DFT results

Task: estimate the SevenNet-0 (machine-learned potential) result for GeSi3O8 (space group C2).
Answer: cell volume per atom 15 Å³/atom

Task: estimate the PBE+D3(BJ) result for trigonal TaNb5O9Se3 (space group P31m).
Answer: cell volume per atom 14 Å³/atom

Task: estimate the PBEsol result for tetragonal Cd3F2Br4 (space group I4/mmm).
Answer: cell volume per atom 29 Å³/atom

Task: estimate the PET-MAD-S 1.6 (machine-learned potential) result for trigonal PtAu3Bi2Sn2 (space group P3m1).
Answer: cell volume per atom 24 Å³/atom

Q: What does non-SCC DFTB (tight binding) give for rhombohedral SiC (space group R-3m)?
A: The cell volume per atom is 11 Å³/atom.
Experiment gives SiC (R3m) a volume of 10.34 Å³/atom (diffraction).

Task: estimate the PBEsol result for monoclinic InGa2Al3N6 (space group Cm).
Answer: cell volume per atom 11 Å³/atom

Task: estimate the MACE-MPA-0 (machine-learned potential) result for B1 PbS.
Answer: cell volume per atom 27 Å³/atom
When it is measured, the volume is 25.98 Å³/atom (200 K, diffraction).

Q: What does PET-OMat-S (machine-learned potential) give for Li8Na4Hg3Pb (space group Pm-3m)?
A: The cell volume per atom is 21 Å³/atom.

Task: estimate the r²SCAN result for fcc LaH3.
Answer: cell volume per atom 11 Å³/atom

Task: estimate the PET-OMAD-S (machine-learned potential) result for orthorhombic Cs2SnBr3I3 (space group Fmm2).
Answer: cell volume per atom 39 Å³/atom

Q: What does SevenNet-l3i5 (machine-learned potential) give for rock-salt CdO?
A: The cell volume per atom is 14 Å³/atom.
As measured, CdO (Fm-3m) has a volume of 12.95 Å³/atom (diffraction).

Task: estimate the PBE+D3(BJ) result for triclinic ordered Mg0.5Zn0.5Cl2 (space group P-1).
Answer: cell volume per atom 22 Å³/atom

Task: estimate the PET-OMat-S (machine-learned potential) result for tetragonal ordered GaSb0.5P0.5 (space group P-4m2).
Answer: cell volume per atom 25 Å³/atom

Task: estimate the PBE+D3(BJ) result for NbWSe4 (space group Cm).
Answer: cell volume per atom 20 Å³/atom

Q: What does revTPSS give for orthorhombic PdSeTe (space group Pca2_1)?
A: The cell volume per atom is 22 Å³/atom.

Task: estimate the PBEsol result for rhombohedral ordered Mg0.5Cd0.5Sn0.5Ge0.5O3 (space group R3).
Answer: cell volume per atom 11 Å³/atom

Q: What does PBEsol give for NbNiAl2 (space group I-4m2)?
A: The cell volume per atom is 14 Å³/atom.

Q: What does PBEsol give for monoclinic ordered Sc0.75Al0.25N (space group P2_1/m)?
A: The cell volume per atom is 11 Å³/atom.

Task: estimate the LDA result for monoclinic VRu2IrO8 (space group Pm).
Answer: cell volume per atom 10 Å³/atom

Task: estimate the SevenNet-0 (machine-learned potential) result for hexagonal Co3Ge2 (space group P-6m2).
Answer: cell volume per atom 13 Å³/atom

Q: What does PBEsol give for W2MoGe6 (space group C222)?
A: The cell volume per atom is 15 Å³/atom.

Task: estimate the MACE-MPA-0 (machine-learned potential) result for rhombohedral Li4TaBiV2O12 (space group R3).
Answer: cell volume per atom 11 Å³/atom

Q: What does PBEsol give for rutile MoO2 (space group P42/mnm)?
A: The cell volume per atom is 11 Å³/atom.
In the lab, it shows a volume of 11.02 Å³/atom (diffraction).

Task: estimate the PBEsol result for rhombohedral LiAgBiNbO6 (space group R3).
Answer: cell volume per atom 12 Å³/atom

Task: estimate the MACE-MPA-0 (machine-learned potential) result for orthorhombic CaCu2O3 (space group Pmmn).
Answer: cell volume per atom 13 Å³/atom

Q: What does PET-OMAD-S (machine-learned potential) give for PbSnSe2 (space group Pmm2)?
A: The cell volume per atom is 28 Å³/atom.

Task: estimate the PBE+D3 result for ZnHgS2 (space group P-4m2).
Answer: cell volume per atom 22 Å³/atom

Task: estimate the r²SCAN result for SrCaZn4P4 (space group C2/m).
Answer: cell volume per atom 20 Å³/atom

Task: estimate the MACE-MPA-0 (machine-learned potential) result for orthorhombic Fe3CoB4 (space group Pmn2_1).
Answer: cell volume per atom 8 Å³/atom

Q: What does PBEsol give for chalcopyrite CdSiAs2?
A: The cell volume per atom is 24 Å³/atom.

Task: estimate the r²SCAN result for cubic Zr4CN3 (space group Pm-3m).
Answer: cell volume per atom 12 Å³/atom

Q: What does SevenNet-l3i5 (machine-learned potential) give for LiAgH2F4 (space group P2/m)?
A: The cell volume per atom is 11 Å³/atom.